DFT results

Crystal  Space group  System  Theory  Mean atomic volume [Å³ per atom]  measured
Mg₂AgGe  F4̄3m, cubic  -  rSCAN  19  -
La₂GeSiO₇  Cm, monoclinic  -  MACE-MPA-0+D3(BJ) (machine-learned potential)  15  -
WAl₃  I4/mmm, tetragonal  -  PBE  15  -
Na₂CuO₂  Immm, orthorhombic  -  SevenNet-l3i5 (machine-learned potential)  13  -
LaNiLi  P6̄2m, hexagonal  under uniaxial strain of -2.4% in the [0001] direction  PBE  21  -
4H-silicon carbide  -  +2% (112̄0) biaxial strain  LDA  11  unstrained SiC (R3m): volume = 10.33 Å³/atom (diffraction)
TaNbCN  P3m1  -  PBEsol  11  -
HfGeO₄ (hafnium germanate)  P4̄m2, tetragonal  -  PET-OMat-S+D3(BJ) (machine-learned potential)  11  HfGeO4 (I41/a): volume = 10.34 Å³/atom (diffraction)
Fe9CoPtPd  Pm  +0.8% uniaxial strain along [001]  PBEsol  12  -
Heusler FeCo₂In  -  -  PET-OMat-S (machine-learned potential)  13  volume = 11.67 Å³/atom (diffraction)
Pt2VSi  P21/m  -  PBEsol  14  -
ZrSiO₄ (zirconium silicate)  F4̄3m, cubic  -  LDA  23  ZrSiO4 (I41/amd): volume = 10.93 Å³/atom (diffraction)
LiOH (lithium hydroxide)  P4/nmm, tetragonal  +2% (001) biaxial strain  PBE+D3(BJ)  8  unstrained LiOH (P4/nmm): volume = 9.08 Å³/atom (diffraction)
Sr2RuNbO6  C2/m  -  MACE-MPA-0 (machine-learned potential)  13  -
ScSr₂TaO₆  Pmm2, orthorhombic  -  MACE-MPA-0 (machine-learned potential)  14  -
GaAl₂NP₂  I4̄m2, tetragonal  -  PBE+D3  16  -
ordered SnS₀.₅Se₁.₅  P3m1, trigonal  -  PBE+D3(BJ)  25  -
ordered Ga₀.₅Al₀.₅P  P3m1, trigonal  under uniaxial strain of +0.5% in the [0001] direction  CHGNet 0.3.0+D3(BJ) (machine-learned potential)  20  -
ordered NiGe₀.₅Si₀.₅  Pmc2₁, orthorhombic  -  r2SCAN  13  -
ordered Sc₀.₅Al₀.₅N  P3m1, trigonal  20 GPa  PBEsol  11  -
LuScTa₂O₈  P2, monoclinic  under uniaxial strain of +0.75% in the [001] direction  PBE  12  -
PbSi  P63mc  -  PBE  31  -
Li₂BiNbO₆  R3, rhombohedral  -1% (101̄0) biaxial strain  PBE  11  -
cubic barium zirconate  Pm3̄m, cubic  -1.5% (001) biaxial strain  PBE  15  unstrained BaZrO3 (Pm-3m): volume = 14.73 Å³/atom (diffraction)